trigonal zinc cadmium oxide (ZnCd5O6) (space group P31m)
functional: GGA-PBEsol
atomic volume: 15 Å³/atom

orthorhombic nickel digermanide (space group Pnnm)
functional: HISS
atomic volume: 15 Å³/atom

Ag2HgSnS4 (space group I-42m)
functional: MACE-MPA-0 (machine-learned potential)
atomic volume: 26 Å³/atom

Ta6AgPd3 (space group Amm2)
functional: HSE
atomic volume: 17 Å³/atom

monoclinic Ba-Sr-Au compound BaSrAu (space group P2/m)
functional: SevenNet-l3i5 (machine-learned potential)
atomic volume: 51 Å³/atom

chalcopyrite zinc tin diarsenide
functional: optPBE-vdW
atomic volume: 27 Å³/atom
experiment: volume = 25.04 Å³/atom (diffraction)

tetragonal Cd-Y-Ag compound CdY2Ag (space group P4/mmm), +2.4% biaxial strain in the (001) plane
functional: HISS
atomic volume: 26 Å³/atom

α-cristobalite SiO2 (space group P41212), -1% biaxial strain in the (100) plane
functional: r²SCAN
atomic volume: 14 Å³/atom
experiment: unstrained SiO2 (P41212): volume = 14.27 Å³/atom (296 K, diffraction)

hexagonal Sc-Zr compound ScZr3 (space group P-6m2)
functional: PET-OMat-S (machine-learned potential)
atomic volume: 24 Å³/atom

monoclinic Na2Li2Zn2SeS3 (space group Cm)
functional: GGA-PBEsol
atomic volume: 19 Å³/atom

PdRh3 (space group P4/mmm)
functional: LDA
atomic volume: 13 Å³/atom

Rb2AsCl5 (space group I4mm)
functional: r²SCAN
atomic volume: 31 Å³/atom

Cu2La2Sb2N (space group I4/mmm)
functional: GGA-PBEsol
atomic volume: 22 Å³/atom

SrBi2SnO6 (space group R3), at 4 GPa
functional: PET-MAD-S 1.6 (machine-learned potential)
atomic volume: 15 Å³/atom

cubic strontium oxyorthosilicate (space group P-43m)
functional: r²SCAN
atomic volume: 16 Å³/atom
experiment: Sr3SiO5 (P4/ncc): volume = 14.44 Å³/atom (diffraction)

orthorhombic PbGe2S6 (space group Fdd2)
functional: r²SCAN
atomic volume: 28 Å³/atom